First-principles data

## ZrTaNb4N6 (P3m1, #156)
DFT (r2SCAN) results
length of lattice vector a: 2.995 angstrom
c-axis length: 16.75 angstrom

## TiCoAl4 (Amm2)
DFT (r2SCAN) results
length of lattice vector a: 3.823 angstrom
cell length b: 3.926 angstrom
c-axis length: 11.41 angstrom

## HgFeC4N4S4 (I-4, #82)
DFT (r2SCAN) results
length of lattice vector a: 11.25 angstrom
c-axis length: 4.467 angstrom

## Cs2PdBi2 (C2/c, #15), Ba(Cs) defect (18-fold site), 1 in every 12 substituted
DFT (r2SCAN) results
length of lattice vector a: 7.573 angstrom
cell length b: 15.76 angstrom
c-axis length: 6.851 angstrom
avg. dopant–NN distance (18 neighbors): 4.370 angstrom
change in cell volume per atom: -2.142 %

## TiAl2 (I41/amd), Pd substituting for Al (next to 8 Al and 4 Ti), 12.5% Pd
DFT (r2SCAN) results
length of lattice vector a: 3.922 angstrom
c-axis length: 24.35 angstrom
avg. dopant–NN distance (12 neighbors): 2.793 angstrom
change in cell volume per atom: -0.663 %

## delafossite AgInO2, Ca(Ag) defect, 1 in every 7 substituted
DFT (r2SCAN) results
length of lattice vector a: 3.294 angstrom
c-axis length: 19.16 angstrom
avg. dopant–NN distance (2 neighbors): 2.170 angstrom
change in cell volume per atom: 1.745 %

## RuSn2 (I4/mcm, #140), Fe(Ru) defect, doped with 25% iron
DFT (PBEsol) results
length of lattice vector a: 6.418 angstrom
c-axis length: 5.558 angstrom
avg. dopant–NN distance (10 neighbors): 2.789 angstrom
change in cell volume per atom: -0.779 %

## BaLaPt8B2 (P6/mmm, #191)
DFT (r2SCAN) results
length of lattice vector a: 5.577 angstrom
c-axis length: 7.605 angstrom

## tetragonal Mg2TiO4
hybrid DFT (HSE06) results
length of lattice vector a: 5.970 angstrom
c-axis length: 8.387 angstrom
expt.: a = 5.977, c = 8.416 Å (powder XRD)

## AgNCO (P2_1/m, #11)
rVV10 results
length of lattice vector a: 3.317 angstrom
cell length b: 6.418 angstrom
c-axis length: 5.655 angstrom
expt.: a = 5.474, b = 6.378, c = 3.417 Å (neutron powder diffraction, on the paper's own axes)

## W2NiB2 (Immm, #71)
DFT (r2SCAN) results
length of lattice vector a: 3.189 angstrom
cell length b: 4.543 angstrom
c-axis length: 7.062 angstrom
density ρ: 14.54 g/cc
mean nearest-neighbor separation: 2.089 angstrom
shortest interatomic distance d_min: 1.853 angstrom

## SrS2 (C2/c, #15), N(S) defect, 1 in every 16 substituted
DFT (r2SCAN) results
length of lattice vector a: 8.989 angstrom
cell length b: 4.546 angstrom
c-axis length: 8.377 angstrom
mean shortest interatomic distance from the doping site: 1.667 angstrom
change in cell volume per atom: -1.917 %

## Zr2VC (P6_3/mmc, #194)
DFT (r2SCAN) results
length of lattice vector a: 3.276 angstrom
c-axis length: 14.38 angstrom
density ρ: 6.100 g/cc
mean nearest-neighbor separation: 2.471 angstrom
shortest interatomic distance d_min: 2.311 angstrom

## LaO2 (Immm), Ba substituting for La, 1 in 10
DFT (PBEsol) results
length of lattice vector a: 3.761 angstrom
cell length b: 4.374 angstrom
c-axis length: 12.01 angstrom
avg. dopant–NN distance (8 neighbors): 2.681 angstrom
change in cell volume per atom: 2.245 %

## TaNb9 (P4/mmm, #123)
DFT (r2SCAN) results
length of lattice vector a: 3.305 angstrom
c-axis length: 16.47 angstrom
density ρ: 9.385 g/cc
mean nearest-neighbor separation: 2.857 angstrom
shortest interatomic distance d_min: 2.852 angstrom

## ε-InSe (P-6m2, #187), Zn(In) defect (site 2 of 2), 1 in every 16 substituted
r²SCAN+D3(BJ) results
length of lattice vector a: 4.028 angstrom
c-axis length: 16.48 angstrom
avg. dopant–NN distance (4 neighbors): 2.512 angstrom
change in cell volume per atom: -2.083 %

## CuAl2O4 (I4_1/amd, #141), C(Al) defect, 1 in every 8 substituted
DFT (PBEsol) results
length of lattice vector a: 5.736 angstrom
c-axis length: 8.301 angstrom
avg. dopant–NN distance (6 neighbors): 1.951 angstrom
change in cell volume per atom: 3.463 %

## ZrGa2Al3 (C2/c, #15)
DFT (r2SCAN) results
length of lattice vector a: 5.603 angstrom
cell length b: 9.300 angstrom
c-axis length: 7.800 angstrom
density ρ: 5.092 g/cc
mean nearest-neighbor separation: 2.665 angstrom
cell angle beta (conventional cell): 90.43 °

## Zr3TiN (R-3m, #166), O(N) defect, 1 in every 7 substituted
DFT (r2SCAN) results
length of lattice vector a: 6.354 angstrom
c-axis length: 7.785 angstrom
avg. dopant–NN distance (6 neighbors): 2.264 angstrom
change in cell volume per atom: -0.169 %

## Ru7Co3 (P-6m2, #187), Mn(Co) defect (site 1 of 2), doped with 11.1% manganese
DFT (PBEsol) results
remark: doubtful
length of lattice vector a: 2.652 angstrom
c-axis length: 20.58 angstrom
avg. dopant–NN distance (12 neighbors): 2.595 angstrom
change in cell volume per atom: 0.046 %

## LuAl3C3 (P6_3/mmc, #194)
DFT (r2SCAN) results
length of lattice vector a: 3.388 angstrom
c-axis length: 17.04 angstrom

## wolframite-type ScNbO4, Si(O) defect (next to 2 Nb and 1 Sc), doped with 6.25% silicon
hybrid DFT (HSE06) results
length of lattice vector a: 4.724 angstrom
cell length b: 5.968 angstrom
c-axis length: 5.260 angstrom
avg. dopant–NN distance (3 neighbors): 2.271 angstrom
change in cell volume per atom: 6.407 %

## HfFeGe (P4/nmm, #129)
DFT (r2SCAN) results
length of lattice vector a: 3.907 angstrom
c-axis length: 6.155 angstrom

## Sc4AgCu (P4/mmm, #123), Cd(Cu) defect, 1 in every 4 substituted
DFT (r2SCAN) results
length of lattice vector a: 3.383 angstrom
c-axis length: 11.03 angstrom
avg. dopant–NN distance (8 neighbors): 2.950 angstrom
change in cell volume per atom: 2.082 %